WOF4 (tungsten oxytetrafluoride) (P-1, no. 2) was studied in HSEsol (remark: it relaxed far from the starting structure), where its lattice parameter a equals 5.763 Å, its length of lattice vector b equals 8.998 Å, its unit-cell edge length c equals 9.130 Å, its α equals 110.09 °, its β equals 91.83 ° and its γ equals 90.97 °. clinopyroxene CrGe2LiO6 (P2_1/c, no. 14) was studied in AM05, where its lattice parameter a equals 9.590 Å, its length of lattice vector b equals 8.705 Å, its unit-cell edge length c equals 5.340 Å and its β equals 102.98 °. Experimentally, it has a = 9.792, b = 8.715, c = 5.335 Å (monoclinic pyroxene, low-temperature, 2 K, neutron powder diffraction, on the paper's own axes). Within optB86b-vdW, rock-salt rubidium hydride (Fm-3m, no. 225) is found to have a lattice parameter a of 5.946 Å. Experimentally, it has a = 6.05 Å (rock salt). FeAl (Pm-3m) was studied in rVV10, where its lattice parameter a equals 2.881 Å. In experiments on FeAl (Pm-3m), a = 2.913 Å (body-centred cubic). Within HSEsol, CoSc2 (I4/mcm, no. 140) is found to have a lattice parameter a of 6.312 Å and a unit-cell edge length c of 5.692 Å. Measurements on CoSc2 (I4/mcm) find a = 6.375, c = 5.616 Å (CuAl2 type). FeB-type NiY was studied in rVV10, where its lattice parameter a equals 7.115 Å, its length of lattice vector b equals 4.195 Å and its unit-cell edge length c equals 5.479 Å. In experiments on it, a = 7.12 Å (single crystal, single-crystal rotation and Weissenberg X-ray photographs, on the paper's own axes). α-arsenic telluride was studied in RPBE (remark: it relaxed far from the starting structure), where its lattice parameter a equals 19.837 Å, its length of lattice vector b equals 4.086 Å, its unit-cell edge length c equals 10.540 Å and its β equals 94.83 °. When it is measured, a = 14.342, b = 4.016, c = 9.89 Å (300 K, powder X-ray diffraction, on the paper's own axes). Mg3N4SiSr (I4_1/a, no. 88) was studied in RPBE, where its lattice parameter a equals 11.722 Å and its unit-cell edge length c equals 13.752 Å. As measured, Mg3N4SiSr (I41/a) has a = 11.495, c = 13.512 Å (293 K, diffraction). Within r2SCAN+rVV10, PbFe12O19 (P63/mmc) is found to have a lattice parameter a of 5.850 Å and a unit-cell edge length c of 22.899 Å. Measurements on it find a = 5.877, c = 23 Å (magnetoplumbite). CaO5Te2 (P2_1/c, no. 14) was studied in LDA, where its lattice parameter a equals 9.199 Å, its length of lattice vector b equals 5.546 Å, its unit-cell edge length c equals 10.874 Å and its β equals 115.14 °. Within revPBE+D3, AuCu3-type LuPt3 is found to have a lattice parameter a of 4.015 Å. Experiment gives it a = 4.027 Å (diffraction). zabuyelite (Li2CO3) (C2/c) was studied in BEEF-vdW, where its lattice parameter a equals 8.366 Å, its length of lattice vector b equals 5.017 Å, its unit-cell edge length c equals 6.388 Å and its β equals 113.91 °. As measured, Li2CO3 (C2/c) has a = 8.345, b = 4.975, c = 6.16 Å (4 K, neutron powder diffraction, on the paper's own axes).